DFT results

Ca3NSb (Pm-3m), +0.8% uniaxial strain along [001] by GGA-PBEsol -> bulk modulus B_0 61 GPa
Na2In2Se3S (Cm) by PET-OMAD-S (machine-learned potential) -> bulk modulus B_0 42 GPa
FeSi-type TcSi by GGA-PBEsol -> bulk modulus B_0 248 GPa
GaAs, at 4 GPa by PET-OMAD-S (machine-learned potential) -> bulk modulus B_0 83 GPa [observed: GaAs (F-43m) at ambient pressure: bulk modulus 74.8 GPa]
VZn3 (Pm-3m), at 4 GPa by PET-OMAD-S (machine-learned potential) -> bulk modulus B_0 142 GPa
WVC2 (R3m) by MACE-MPA-0 (machine-learned potential) -> bulk modulus B_0 196 GPa
Pd3Cu3Sn2 (P-6m2) by MACE-MPA-0 (machine-learned potential) -> bulk modulus B_0 114 GPa
SbAuPdSn (P3m1) by SevenNet-l3i5 (machine-learned potential) -> bulk modulus B_0 86 GPa
HgZn2SeTe2 (I-4m2) by GGA-PBEsol -> bulk modulus B_0 51 GPa
SrPb (P4/mmm) by GGA-PBEsol -> bulk modulus B_0 33 GPa
zinc-blende AlAs (F-43m), -0.8% biaxial strain in the (110) plane by GGA-PBEsol -> bulk modulus B_0 75 GPa [observed: unstrained AlAs (F-43m): bulk modulus 74 GPa (X-ray diffraction in a diamond anvil cell)]
Lu2HfB6 (R-3m) by PET-OMAD-S (machine-learned potential) -> bulk modulus B_0 211 GPa
LaNi2Si2 (I4/mmm) by PET-OMAD-S (machine-learned potential) -> bulk modulus B_0 118 GPa
chalcopyrite ZnGeP2 (I-42d) by PET-OMAD-S (machine-learned potential) -> bulk modulus B_0 80 GPa [observed: bulk modulus 79 GPa (energy-dispersive x-ray diffraction in a diamond anvil cell)]
Mo2AsB (P-6m2) by r²SCAN -> bulk modulus B_0 232 GPa
Hf3TiB8 (P6/mmm) by GGA-PBEsol -> bulk modulus B_0 264 GPa